Computed values

According to HSE06, Ag₂CO₃ (P2₁/m) (biaxially strained by +1.5% in the (010) plane, cell otherwise fixed) has a lowest zone-centre optic mode frequency (negative when imaginary) of 13.37 cm-1. According to LDA, BiCaAsO₆ (P312) ((112̄0) in-plane biaxial strain of +1%) has a calculated minimum direct energy gap of 1.786 eV. According to vdW-DF3-opt1, ZnCdMg₂Se₂S₂ (Cm) has a volume of 24.0 Å3/atom. At the PBEsol level, ordered Mg₀.₆Zn₀.₄Te (I4̄m2) shows a volume of 31.1 Å3/atom. According to r²SCAN, monoclinic Cu₂SiS₃ (+1.2% strain applied along the [001] axis) has a volume of 17.5 Å3/atom. According to rMS-RPBEl, AgLa₃O₆ (P2/m) (remark: doubtful) has a CBM effective mass of 1.51 m_0. At the rev-vdW-DF2 level, Ga₃CuCa (F222) shows an electronic density of states near the Fermi level (within about 0.4 eV) of 0.341 states/eV per atom. At the r²SCAN level, Sn₃Pb₃S₂Se₄ (P3̄m1) (+2.25% strain applied along the [11̄00] axis) (remark: without LO-TO splitting) shows a highest-frequency Γ mode without LO–TO splitting of 225 cm-1. At the OFR2 level, In3AlP2Sb2 (Cm) shows a ΔHf of -0.24 eV atom⁻¹. According to rVV10, SnHfSe₂Te₂ (C2/m) ((100) in-plane biaxial strain of +1%) has a volume of 30.2 Å3/atom. According to r2SCAN-L, Mo₄TaW (Cmmm) has an electronic density of states near the Fermi level (within about 0.2 eV) of 0.489 states/eV per atom. When HfSb2 (Pnnm) is measured, the volume is 24.00 Å³/atom (diffraction). According to TPSS, HfSb₂ (P4/nmm) has a volume of 24.1 Å3/atom.